Simulation summary

formula; symmetry; theory; formation energy from the elements [eV/atom]; lab value
K2ZnSn2Se6; P4/ncc; vdW-DF-cx; -0.70; -
columbite CoNb₂O₆; -; PBE+U; -2.66; -
D022 Al₃V; -; revPBE+D3; -0.30; formation enthalpy = -111 kJ/mol (at 298 K, by calorimetry)
tetragonal Na3PS4; P-421c; r²SCAN; -1.06; -
HfMo2; Fd-3m; revTPSS; -0.15; formation enthalpy = -19.2 kJ/mol (powder, high-temperature direct synthesis calorimetry)
kagome Fe₃Sn₂; R3̄m, no. 166; revPBE+D3; -0.05; -
hauerite (MnS₂); -; BEEF-vdW, with its ensemble's spread; -0.47; formation enthalpy = -223.9 kJ/mol, or -0.7735 eV/atom (298 K)
AuLa; Pnma, no. 62; optB88-vdW; -0.90; -